Calculated properties

- Ge₃Si₅ (Cm, monoclinic), uniaxially strained by -1.5% along [100]: GFN1-xTB (tight binding) (remark: doubtful: the gap is so narrow that the bands may be inverted) hole mass (harmonic mean over directions) 0.186 m_e
- InCrO₃ (Pna2₁, orthorhombic), +1.6% equibiaxial strain in (100): PBE hole mass (harmonic mean over directions) 2.524 m_e, largest spin moment on one atom 2.823 μB, energy relative to the unstrained cell 4.762 meV/atom, mean in-plane stress, positive in tension 4.608 GPa [experiment: InCrO3 (Pnma): ordered moment 2.5 μB (for Cr, at 1.5 K, by neutron diffraction, on a polycrystal)]
- LaLuGeI₂, atomically thin sheet, +2.4% in-plane biaxial strain: PBEsol hole mass (harmonic mean over directions) 0.434 m_e, energy relative to the unstrained cell 8.599 meV/atom, mean in-plane stress, positive in tension 1.783 N/m
- Al₂AsSb (P4̄m2, tetragonal): PBEsol hole mass (harmonic mean over directions) 0.188 m_e, shear modulus (Hill average) 33.38 GPa, Young's modulus (Hill average) 84.89 GPa, elastic constant C11 113.1 GPa, elastic constant C12 26.37 GPa
- Al₄P₃As (I4̄2m, tetragonal), -0.5% equibiaxial strain in (001): LDA hole mass (harmonic mean over directions) 0.328 m_e, energy relative to the unstrained cell 0.417 meV/atom, mean in-plane stress, positive in tension -0.654 GPa
- BiSbTe₃, atomically thin sheet, -1.5% in-plane biaxial strain: PBE+D3 hole mass (harmonic mean over directions) 0.265 m_e, energy relative to the unstrained cell 3.765 meV/atom, mean in-plane stress, positive in tension -1.258 N/m
- LiNaTa2O6 (P4/mmm): PBE (remark: doubtful) hole mass (harmonic mean over directions) 1.716 m_e
- WMoS₂Se₂ (P3m1, trigonal), +1.5% equibiaxial strain in (0001): PBE+D3(BJ) hole mass (harmonic mean over directions) 0.723 m_e, energy relative to the unstrained cell 6.162 meV/atom, mean in-plane stress, positive in tension 3.664 GPa
- SiO2 (Fddd), +1% biaxial strain in the (001) plane: BLYP hole mass (harmonic mean over directions) 2.422 m_e, energy relative to the unstrained cell 1.216 meV/atom, mean in-plane stress, positive in tension 1.173 GPa
- InAl₃P₄ (Pm, monoclinic), pressurized to 0.5 GPa: PBEsol hole mass (harmonic mean over directions) 0.368 m_e
- GeTiO₄ (F4̄3m, cubic), cell parameters taken from GeSiO₄: BLYP (remark: doubtful) hole mass (harmonic mean over directions) 2.335 m_e
- InGa₅Al₂S₈ (P3m1, trigonal): PBE+D3(BJ) hole mass (harmonic mean over directions) 0.568 m_e
- Al₈Se₅S₃ (Cm, monoclinic): r2SCAN+rVV10 hole mass (harmonic mean over directions) 0.584 m_e
- MgZnSe₂ (Cm, monoclinic): PBE hole mass (harmonic mean over directions) 0.387 m_e
- Cs₂Sn₂Cl₃I₃ (P4̄m2, tetragonal): PBEsol hole mass (harmonic mean over directions) 0.090 m_e
- HfSi5N8 (I-4): GFN1-xTB (tight binding) (remark: doubtful) hole mass (harmonic mean over directions) 3.435 m_e
- WMo₂S₆ (P3m1, trigonal), uniaxially strained by -1% along [112̄0]: PBEsol hole mass (harmonic mean over directions) 0.675 m_e
- CdZn3S4 (Amm2): PBEsol hole mass (harmonic mean over directions) 0.427 m_e
- Ba₂ZrPbO₆ (P4/mmm, tetragonal), -1% equibiaxial strain in (110): vdW-DF-C09 (remark: doubtful) hole mass (harmonic mean over directions) 1.162 m_e
- Mg₄Ta₂S₉ (P3̄c1, trigonal): TPSS hole mass (harmonic mean over directions) 0.580 m_e
- cubic perovskite PbHfO₃: TASK (remark: doubtful) hole mass (harmonic mean over directions) 1.717 m_e
- Tl2SnCl6 (Fm-3m), at 1 GPa: LDA (VWN) (remark: doubtful) hole mass (harmonic mean over directions) 1.328 m_e
- BaSr₂MgGe₂O₈ (P3̄m1, trigonal): PBE (remark: doubtful) hole mass (harmonic mean over directions) 1.797 m_e
- SnGe₅N₈ (R3̄m, rhombohedral), -0.8% equibiaxial strain in (112̄0): PBE+D3(BJ) (remark: doubtful) hole mass (harmonic mean over directions) 1.025 m_e
- Ga₅AlP₆ (Cm, monoclinic), under uniaxial strain of -3% in the [010] direction, other dimensions fixed: PBE+D3 hole mass (harmonic mean over directions) 0.240 m_e
- Mg₈S₄Se₃Te (P3m1, trigonal): LDA hole mass (harmonic mean over directions) 0.434 m_e
- ScGaN₂ (P3m1, trigonal), cell parameters taken from ScAlN₂: PBE (remark: doubtful) hole mass (harmonic mean over directions) 2.362 m_e
- Mo2S3Se (P3m1), -3% biaxial strain in the (0001) plane: GFN1-xTB (tight binding) (remark: doubtful: it relaxed to a cell whose proportions differ from the given one's by over 8%) hole mass (harmonic mean over directions) 1.345 m_e, energy relative to the unstrained cell 19.53 meV/atom, mean in-plane stress, positive in tension -5.938 GPa
- GaB₂N₂P (P3m1, trigonal): LDA hole mass (harmonic mean over directions) 0.377 m_e
- GaAl4Sb5 (Imm2), -1% uniaxial strain along [010]: PBEsol hole mass (harmonic mean over directions) 0.146 m_e, energy relative to the unstrained cell 0.734 meV/atom, uniaxial stress, positive in tension -0.794 GPa
- MoW3S6Se2 (Cm): GFN1-xTB (tight binding) hole mass (harmonic mean over directions) 1.294 m_e
- Li₄Ti₂SiGeO₁₀ (P4̄m2, tetragonal): WC hole mass (harmonic mean over directions) 1.513 m_e